Calculated properties

## Na2Si(BO3)2 [R-3]
r2SCAN+rVV10 results
bulk modulus K: 129 GPa

## AgBiTe2 [P212121]
r2SCAN+rVV10 results
bulk modulus K: 40 GPa

## Rb2C2O4 [Pbam]
r2SCAN+rVV10 results
bulk modulus K: 37 GPa

## CrGe [P213]
DFT (r2SCAN) results
bulk modulus K: 75 GPa

## VFe2Be [Fm-3m]
DFT (r2SCAN) results
bulk modulus K: 219 GPa

## CoAlF6 [Fm-3m], no spin
DFT-PBE results
bulk modulus K: 120 GPa

## SrS [Pm-3m]
r2SCAN+rVV10 results
bulk modulus K: 59 GPa
expt.: SrS (Fm-3m): bulk modulus 58 GPa (powder)

## TbMg7 [Im-3m]
DFT-PBE results
bulk modulus K: 37 GPa

## MoFeB [Pnma], non-spin-polarized
DFT-PBE results
bulk modulus K: 309 GPa

## SrLaAu2Si2 [P-6m2], no spin
DFT (r2SCAN) results
bulk modulus K: 79 GPa

## Cs2CdMnF6 [Fm-3m]
DFT (r2SCAN) results
bulk modulus K: 68 GPa

## Hf5Ga4Pb [Pmmn]
DFT (r2SCAN) results
bulk modulus K: 119 GPa

## ScAsO4 [I41/a]
DFT-PBE results
bulk modulus K: 153 GPa

## LiCaN [P42/mmc]
DFT (r2SCAN) results
bulk modulus K: 70 GPa

## Tl2Hg3Se4 [Pnma]
r2SCAN+rVV10 results
bulk modulus K: 29 GPa

## RbNaCu2O4 [P-1]
r2SCAN+rVV10 results
bulk modulus K: 53 GPa